Computed values

Compound, Space group, System, Functional, Remark, Result, experiment
BiSbI6, "R3, No. 146", -, MACE-MPA-0+D3(BJ) (machine-learned potential), -, G_VRH 6.56 GPa; polycrystalline Young's modulus (Hill) 15.94 GPa; elastic stiffness constant C11 20.22 GPa; elastic stiffness constant C12 4.35 GPa; elastic stiffness constant C13 4.74 GPa; elastic stiffness constant C33 16.03 GPa, -
SnGe3Si8, "P3m1, No. 156", "neutral Si vacancy defect (site 3 of 8), 36-atom cell, chemical potentials of the pure elements", optB88-vdW, doubtful: it includes the strain energy of another functional's geometry, formation energy 0.58 eV, -
BN (boron nitride), "P-6m2, No. 187", -, rVV10, -, computed bandgap 4.29 eV, optical gap 6.04 eV (deep-UV cryogenic micro-photoluminescence of the exciton)
ZrSi4GeN8, "I-4, No. 82", "neutral Ge antisite on the Si site, 28-atom cell, chemical potentials of the pure elements", r2SCAN meta-GGA, -, formation energy 2.52 eV, -
ullmannite-type PdSbSe, -, "neutral N interstitial, supercell of 24 atoms", r2SCAN meta-GGA, -, density of electronic states g(E) within roughly 0.4 eV on either side of the Fermi level 0.395 states/eV per atom, -
PtNi, "P-6m2, No. 187", -, PET-OMat-S (machine-learned potential), -, E_f -0.02 eV/atom, "PtNi (P4/mmm): formation enthalpy -19 kJ/mol (298 K, calorimetry)"
MgCdTe2, P3m1, "(11-20) surface, 9.2 Å film", DFT (PBEsol), -, ionization potential 5.67 eV, -
BeZn2S3, P3m1, "neutral Zn vacancy (site 1 of 2), 24-atom cell, from the pure elements", DFT-LDA, -, formation energy 3.81 eV, -
ordered Pt2Ge0.5Si0.5, "C2/m, No. 12", -, vdW-DF-C09, -, density of electronic states g(E) within roughly 0.4 eV on either side of the Fermi level 0.261 states/eV per atom, -
GeBiSb3Te7, P3m1, "neutral Te vacancy (site 5 of 7), 36-atom cell, from the pure elements", rev-vdW-DF2, doubtful, formation energy 1.91 eV, -
ordered HgSe0.5Te0.5, "Pmc2_1, No. 26", "(110) facet, 11.6 Å thin film", DFT (PBEsol), -, avg. NN distance rNN 2.662 Å; slab thickness d between the centres of the outermost atoms 9.701 Å; shortest interatomic distance d_min 2.542 Å, -
NiCoHfSi2, "I-4m2, No. 119", "neutral Si antisite on the Ni site, supercell of 25 atoms", r2SCAN meta-GGA, -, density of electronic states g(E) within roughly 0.4 eV on either side of the Fermi level 0.411 states/eV per atom; spin polarisation in the vicinity of the Fermi level -15.47 %; total spin magnetic moment of the cell 4.553 μB; maximum site-projected spin moment 0.874 μB, -